TiSi2-type Al<sub>2</sub>Ru, under 3 GPa pressure; HSE06 hybrid DFT; calculated bandgap energy 0.6 eV [observed: Al2Ru (Fddd) at ambient pressure: band gap = 0.3 eV (polycrystal, 95% dense, Arrhenius fit of resistivity above 500 K)]
VCu<sub>2</sub>LiSe<sub>2</sub>S<sub>2</sub> (space group P2, #3); r2SCAN meta-GGA; highest Gamma-point phonon wavenumber of the calculated cell 467.0 cm^-1; alloy formation enthalpy from the P-42m parent compounds LiCu<sub>2</sub>VSe<sub>4</sub> and LiCu<sub>2</sub>VS<sub>4</sub> -2.772 meV/atom
Rb2AsOF5 (space group I4mm); AM05; calculated bandgap energy 3.4 eV
MnPb<sub>2</sub>TeO<sub>6</sub> (space group Fm-3m, #225); vdW-DF2 (remark: not the ground state); maximum site-projected spin moment 2.761 Bohr magnetons
In5P2AsBi2 (space group R3m); HSE06 hybrid DFT; formation energy -0.2 eV per atom
AlScYN<sub>3</sub> (space group P3m1, #156), ε_[0001] = +2%, uniaxial; vdW-DF-cx; harmonic mean of the directional hole effective masses 0.428 m0
ZrS2Br2 (space group C2/m); PET-OMat-S+D3(BJ) (machine-learned potential); V/N 26 Å3/atom
Ni<sub>2</sub>PtTi (space group P4/mmm, #123); GGA-PBEsol; resistivity ρ at 300 K 12 uOhm cm
CdAgRbTe<sub>2</sub> (space group I-4m2, #119), constrained to the RbNaCdTe<sub>2</sub> lattice; DD-r2SCANH; calculated minimum direct band gap 1.687 eV
ordered SrSn<sub>2</sub>Te<sub>0.5</sub>S<sub>2.5</sub> (space group C2, #5); HSE06 hybrid DFT (remark: doubtful: it includes the strain energy of another functional's geometry); alloy formation enthalpy from the Immm parent compounds SrSn<sub>2</sub>Te<sub>3</sub> and SrSn<sub>2</sub>S<sub>3</sub> 10.55 meV/atom
F6K3Zn (space group P-1, #2), (001) plane strained biaxially by +3%; GGA-PBEsol (remark: doubtful: a missing or small moment may come from starting with too little spin, or none); electronic DOS in a window of about ±0.2 eV centered on the Fermi energy 1.010 states/eV per atom
Ag<sub>2</sub>BeSiTe<sub>4</sub> (space group I-4, #82); PET-OMat-S (machine-learned potential); bulk modulus 45 GPa